Simulation summary

Co (P6/mmm); PBEsol+SOC; net magnetic moment μ: 1.6 Bohr magnetons per atom [measured: Co (P63/mmc): saturation moment per atom 1.72 μB (single crystal, Magnetization curves down to 2.4 K)]
L12 Ni3Ga; GGA-PBEsol; net magnetic moment μ: 0.2 Bohr magnetons per atom [measured: Ni3Ga (Pm-3m): saturation moment per atom 0.122 μB (doped with 1 at.% Fe; printed per Fe atom, magnetization)]
Fe2Pd3Ni, (100) film, approximately 12 Å in thickness, {112}-oriented in the parent tetragonal frame, ruthenium in place of the outermost iron; HSE; net magnetic moment μ: 1.4 Bohr magnetons per atom
Al4Co4Ni4Cu3Ag (Immm); GGA-PBEsol; net magnetic moment μ: 0.2 Bohr magnetons per atom
CoPtNi5 (R3m), (11-20) surface, 5.1 Å film; r²SCAN; net magnetic moment μ: 0.9 Bohr magnetons per atom
PbMn2Cl6(11-20) surface (P-31m), slab thickness = 9.7 Å; SOGGA; net magnetic moment μ: 1.1 Bohr magnetons per atom
ZrHf2Ta2Co (I-4m2); HSE; net magnetic moment μ: 0.2 Bohr magnetons per atom
Mn3Co3Si2(11-20) surface (R3m), slab thickness = 7.9 Å; HSE; net magnetic moment μ: 1.9 Bohr magnetons per atom
FePt2Au (R-3m); HSE12s (remark: doubtful: the run may have ended in a false, metastable or unconverged electronic or spin state); net magnetic moment μ: 1.0 Bohr magnetons per atom
Ta2MnOs (P4/mmm); MS-PBEl; net magnetic moment μ: 0.0 Bohr magnetons per atom
MnFe2Ni (I4/mmm), (100) surface, 3.5 Å film; GGA-PBEsol; net magnetic moment μ: 2.6 Bohr magnetons per atom
Ni6ZnGe (P4/mmm); DFT-LDA; net magnetic moment μ: 0.1 Bohr magnetons per atom
Fe3Pt2Pd, (101) film, approximately 10 Å in thickness, {301}-oriented in the parent tetragonal frame, silver in place of the outermost platinum; r²SCAN; net magnetic moment μ: 1.7 Bohr magnetons per atom
B27 FeB; r²SCAN; net magnetic moment μ: 0.9 Bohr magnetons per atom [measured: net moment 0.55 μB/atom (from magnetic isotherms, on a polycrystal)]
Mn2Ni4Zn3(100) surface (C2/m), slab thickness = 11.2 Å; HSEsol; net magnetic moment μ: 1.1 Bohr magnetons per atom
BaReF6(11-20) surface (R-3m), slab thickness = 11.2 Å; HISS; net magnetic moment μ: 0.4 Bohr magnetons per atom